DFT results

Crystal	Space group	System	experiment	Theory	Result
BeCaSi	P-6m2, No. 187	-	-	r²SCAN	ΔE_f -0.38 eV atom⁻¹
SnGa3Ba	I4mm, No. 107	-	-	r²SCAN	ρ_ph(300 K) along the best-conducting direction (r2SCAN) 14.41 μΩ-cm; resistivity anisotropy ρ_max/ρ_min (r2SCAN) 8.07; phonon-limited resistivity at 77 K from the Ziman formula (r2SCAN) 4.13 μΩ-cm; phonon-limited temperature coefficient of resistivity α (r2SCAN, 300 K) 0.35 % per K; electron mean free time in the Drude model at 300 K 10.4 fs; plasma energy ħω_p (r2SCAN) 4.80 eV
Ta4In7F24	P-1, No. 2	without spin polarization	-	r2SCAN+rVV10	volume per atom 16.9 Å³ per atom
AuNa2RbO2	Pnnm, No. 58	-	volume = 18.90 Å³/atom (diffraction)	r²SCAN	volume per atom 18.8 Å³ per atom
AlGaO3	R-3c, No. 167	-	-	r²SCAN	CBM effective mass 0.31 m_0
ordered LiMgHg0.5Cd2.5	Amm2, No. 38	-	-	r2SCAN, for the best-conducting or the mean polarisation	E_pl of the lowest plasmon mode (best-conducting or average polarization) 8.77 eV
sodium antimony hexafluoride	R-3, No. 148	-	-	r²SCAN	theoretical band-gap energy 6.30 eV
tin hexaselenohypodiphosphate	R-3, No. 148	-	-	r²SCAN	CBM effective mass 0.34 m_0
LuRb2CsF6	P4_2/n, No. 86	-	-	r²SCAN	crystallographic density D_x 4.64 g cm⁻³; cohesive energy 4.73 eV atom⁻¹
GdP5	P2_1/m, No. 11	-	-	r²SCAN	ΔE_f -0.64 eV atom⁻¹
vacancy-ordered double perovskite caesium hafnium chloride	-	-	-	an optimally tuned hybrid (PBE-based)	tuned percentage of short-range HF exchange 44.3 %; WF spread Ω for the orbital used to tune the hybrid 1.99 Å²
ordered Rb0.5Li0.5I0.5Br0.5	Cmcm, No. 63	-	-	DD-r2SCANH with spin-orbit coupling	smallest vertical gap relative to the band gap E_g, both from DD-r2SCANH 0.00 eV
Ba2InSbSe5	Cmc21	-	-	r2SCAN+rVV10	effective hole mass m_h* along the direction of largest mass 2.48 m_0; energy separation to the next band at the valence band maximum 0.58 eV; closest approach in energy of the next band to the lowest conduction band in the vicinity of the CBM 0.18 eV; closest approach in energy of the top valence band to the next lower band around the VBM 0.39 eV; energy separation between the CBM and the opposite-spin conduction band edge 0.00 eV; depth of the highest opposite-spin valence state below the valence band maximum 0.00 eV
ZrTl6Si2F18	P-31m, No. 162	-	-	r²SCAN	rigidity modulus 10 GPa; elastic modulus (E) 27 GPa
zirconium monogermanide	Cmcm, No. 63	-	-	a learned potential, Reuss's bound at 300 K, on a structure that the potential relaxed and DFT didn't	MLIP-predicted bulk modulus (Reuss average) at 300 K 118.4 GPa
CsCl-type thorium monotelluride	-	-	-	PBEsol	phonon contribution to the resistivity at T = 300 K along the best-conducting axis 6.70 μΩ-cm; resistivity anisotropy ρ_max/ρ_min 1.00; line resistivity at 8 nm linewidth and 300 K (square cross-section) 15.7 μΩ-cm
CdI2-type hafnium(IV) sulfide	-	-	band gap = 2.0 eV (1T layered)	evGW0	theoretical band-gap energy 2.16 eV
AlPS4	P-42c	-	-	rev-vdW-DF2	theoretical band-gap energy 2.36 eV
NaAlSeS	C2/c	-	-	DD-r2SCANH with spin-orbit coupling	smallest vertical gap relative to the band gap E_g, both from DD-r2SCANH 0.05 eV
K2TeI2Cl4	C2/m	-	-	r2SCAN+rVV10	ΔE_f -1.28 eV atom⁻¹
PdCa2SiI	R3m, No. 160	wavelength: 633, thickness: 10	-	r²SCAN	chroma √(a*² + b*²) 7; solar absorption efficiency of a flat surface 56 %; visible light transmittance of a film 10 nm thick 61 %; photon-energy span of the hyperbolic band 0.55 eV; absolute reflectance anisotropy between polarizations at 633 nm 5 points
HfPtTl2S4	I4/mcm, No. 140	-	-	PBE	crystallographic density D_x 7.36 g cm⁻³; energy relative to the most stable decomposition products 101 meV per atom; cohesive energy 4.29 eV atom⁻¹
molybdenum(III) fluoride	R-3c, No. 167	-	-	HSE06	theoretical band-gap energy 4.07 eV
CsBH4	P4/nmm	-	CsBH4 (Fm-3m): density = 2.4 g/cm³	r²SCAN	crystallographic density D_x 2.81 g cm⁻³; energy relative to the most stable decomposition products -122 meV per atom; cohesive energy 3.16 eV atom⁻¹